DFT results

NbSi$_2$C$_3$ [P3m1], (11$\bar{2}$0) face, 9.4 Å film by RPBE => D(E) averaged from about 0.2 eV below to about 0.2 eV above E$_F$ 0.247 states/eV per atom
Co [Fm-3m], (001) surface, 10.4 Å film by DFT-PBEsol => D(E) averaged from about 0.2 eV below to about 0.2 eV above E$_F$ 1.143 states/eV per atom, spin polarisation in the vicinity of the Fermi level -74.35 %, largest atomic spin magnetic moment 1.815 μ_B
fluorite-type TiH$_2$, (110) face, 7.8 Å film by DFT-PBE => D(E) averaged from about 0.2 eV below to about 0.2 eV above E$_F$ 0.504 states/eV per atom
WMo2 [Cmmm], (010) surface, 6.7 Å film by DFT-PBEsol => D(E) averaged from about 0.2 eV below to about 0.2 eV above E$_F$ 0.864 states/eV per atom
ordered Hf$_{0.75}$Zr$_{0.25}$N [R$\bar{3}$m], (11$\bar{2}$0) face, 8.0 Å film by DFT-PBEsol => D(E) averaged from about 0.2 eV below to about 0.2 eV above E$_F$ 0.530 states/eV per atom
CaMnSi [P4/nmm], (100) face, 7.8 Å film by DFT (LDA) => D(E) averaged from about 0.2 eV below to about 0.2 eV above E$_F$ 0.803 states/eV per atom, spin polarisation in the vicinity of the Fermi level -3.95 %, largest atomic spin magnetic moment 2.304 μ_B
Ni, (0001) thin film, about 10 Å thick, with Co for the outermost Ni by DFT-PBEsol => D(E) averaged from about 0.2 eV below to about 0.2 eV above E$_F$ 1.390 states/eV per atom, spin polarisation in the vicinity of the Fermi level -77.04 %, largest atomic spin magnetic moment 1.753 μ_B
PdAg3, (100) film, about 10 Å thick, with Mg for the outermost Pd by DFT-PBE => D(E) averaged from about 0.2 eV below to about 0.2 eV above E$_F$ 0.366 states/eV per atom
VNbSe$_4$ [P2/m], two-dimensional crystal, 2 layers by vdW-DF-cx (remark: doubtful: the k-mesh, or the interpolation on it, may be too coarse) => D(E) averaged from about 0.2 eV below to about 0.2 eV above E$_F$ 0.531 states/eV per atom, spin polarisation in the vicinity of the Fermi level 6.12 %
Cu2Al3 [C2/m], (010) surface, 8.7 Å film by PBE+D3(BJ) => D(E) averaged from about 0.2 eV below to about 0.2 eV above E$_F$ 0.359 states/eV per atom
LaZrBr$_2$ [R3m], two-dimensional crystal, 2 layers by vdW-DF-C09 => D(E) averaged from about 0.2 eV below to about 0.2 eV above E$_F$ 1.138 states/eV per atom
rocksalt NbC, (110) face, 9.4 Å film by DFT-PBEsol => D(E) averaged from about 0.2 eV below to about 0.2 eV above E$_F$ 0.416 states/eV per atom
Zr$_2$Zn, (100) thin film, about 8 Å thick, with Cd for the outermost Zn by DFT-PBE => D(E) averaged from about 0.2 eV below to about 0.2 eV above E$_F$ 1.127 states/eV per atom
Co2B [I4/mcm] by DFT (LDA) => D(E) averaged from about 0.2 eV below to about 0.2 eV above E$_F$ 1.125 states/eV per atom, spin polarisation in the vicinity of the Fermi level -48.50 %, largest atomic spin magnetic moment 0.796 μ_B; vs expt.: ordered moment = 0.764 μB (for Co, saturation magnetization)
Co$_2$CdSi [P4/mmm], (110) face, 3.9 Å film by DFT-PBEsol => D(E) averaged from about 0.2 eV below to about 0.2 eV above E$_F$ 1.969 states/eV per atom
GaAl$_5$ [C2/m], (100) face, 12.0 Å film by DFT-PBEsol => D(E) averaged from about 0.2 eV below to about 0.2 eV above E$_F$ 0.400 states/eV per atom